HSE06 run on wolframite NiWO4, +0.75% biaxial strain in the (010) plane (remark: not the ground state) finished: maximum spin magnetic moment on a single atom = 1.761 μ_B, strain energy = 1.083 meV atom⁻¹, average in-plane normal stress (+ tensile, − compressive) = 2.168 GPa; vs expt.: unstrained NiWO4 (P2/c): ordered moment = 2.25 μB (single crystal, for Ni, single-crystal neutron diffraction)
vdW-DF2 run on O6 Pb1 Ru1 Te1 (space group P312, #149), at 2.5 GPa finished: maximum spin magnetic moment on a single atom = 1.426 μ_B
r2SCAN+rVV10 run on barium strontium manganese oxide Ba2SrMn2O8 (space group R-3m, #166), +1.5% biaxial strain in the (0001) plane finished: maximum spin magnetic moment on a single atom = 1.538 μ_B, strain energy = 2.858 meV atom⁻¹, average in-plane normal stress (+ tensile, − compressive) = 2.006 GPa
r2SCAN run on Hg1 Mn5 S2 Te4 (space group P3m1, #156) (remark: not the ground state) finished: maximum spin magnetic moment on a single atom = 4.609 μ_B